Simulation summary

According to PBE, F2Pb [Fm-3m] (remark: without LO-TO splitting) has a highest-frequency Γ mode without LO–TO splitting of 238 cm⁻¹. Experiment gives it a highest zone-centre phonon of 257 cm⁻¹ (300 K, Raman scattering).

At the PET-OMAD-S (machine-learned potential) level, antifluorite Na2O (at 5 gigapascals) (remark: without LO-TO splitting) shows a highest-frequency Γ mode without LO–TO splitting of 329 cm⁻¹.

According to PBEsol, C2HfSi [R3m] ((0001) biaxial strain, ε = +2.4%) (remark: without LO-TO splitting) has a highest-frequency Γ mode without LO–TO splitting of 765 cm⁻¹.

According to PBEsol, C2Ti [P6/mmm] (remark: without LO-TO splitting) has a highest-frequency Γ mode without LO–TO splitting of 1149 cm⁻¹.